First-principles data

- potassium lithium antimonide (KLi2Sb) in R3m, No. 160: BLYP lowest optical phonon at the zone centre (negative if imaginary) 53.21 cm⁻¹
- RhAlBr6 in C2: rVV10 bulk modulus 23 GPa
- post-perovskite MgGeO3 in Cmcm, No. 63: GGA-PBEsol volume 9.2 Å³ per atom [experiment: MgGeO3 (C2/c): volume = 10.88 Å³/atom (293 K, diffraction)]
- barium niobium oxide (Ba2Nb2O7) in C2/m, No. 12: SCAN+rVV10 (remark: doubtful: it includes the strain energy of another functional's geometry) energy of formation -3.17 eV per atom
- potassium lithium fluoride (KLi2F3) in Immm, No. 71: GGA-PBEsol computed smallest direct gap 7.179 eV
- Lu2TaNbO8 in I-4: r²SCAN hole mass (harmonic mean over directions) 2.044 m_e, highest zone-centre vibration of the computed cell 816.1 cm⁻¹
- intermetallic CaYIr4 in F-43m, No. 216: rVV10 energy of formation -0.69 eV per atom
- stannite SnCu2BeSe4: MS-PBEl computed band gap 0.00 eV
- perovskite TaKO3, +2.4% shear strain between [001] and [110]: r²SCAN mean electronic relative permittivity 4.913, long-wavelength refractive index (mean over directions) 2.216 [experiment: unstrained TaKO3 (Pm-3m): electronic permittivity = 4.592; unstrained TaKO3 (cubic, Pm-3m): refractive index = 2.24 (single crystal, at 623 nm)]
- CdI2-type SiS2 in P-3m1, No. 164, +1% uniaxial strain along [11-20]: BEEF-vdW volume 19.7 Å³ per atom [experiment: unstrained SiS2 (I-42d): volume = 21.34 Å³/atom (diffraction)]
- HfNi6Al in P4/mmm: HSE energy of formation -0.44 eV per atom
- intermetallic NiCo2In3 in P4/mmm, No. 123: PBEsol+SOC density of states within about 0.2 eV of the Fermi level 0.553 states/eV per atom, largest spin moment on one atom 0.600 μB, largest orbital moment on one atom, in size 0.038 μB
- Au3Cu5 in Cmmm: SCAN density of states within about 0.4 eV of the Fermi level 0.276 states/eV per atom
- strontium tin selenide (SrSnSe2) in R-3m, No. 166: BEEF-vdW elastic constant C13 30.59 GPa, elastic constant C33 66.61 GPa, elastic constant C44 33.89 GPa, Poisson's ratio (Hill average) 0.252, longitudinal speed of sound in a polycrystal 3.894 km/s, transverse speed of sound in a polycrystal 2.243 km/s
- Ba4Li3AgAs4 in Imm2: PET-OMat-S+D3(BJ) (machine-learned potential) energy of formation -0.94 eV per atom
- YZrIn in P63/mmc: PET-OMat-S (machine-learned potential) elastic constant C44 32.60 GPa, Poisson's ratio (Hill average) 0.309, longitudinal speed of sound in a polycrystal 4.071 km/s, transverse speed of sound in a polycrystal 2.141 km/s, elastic Debye temperature 242.4 K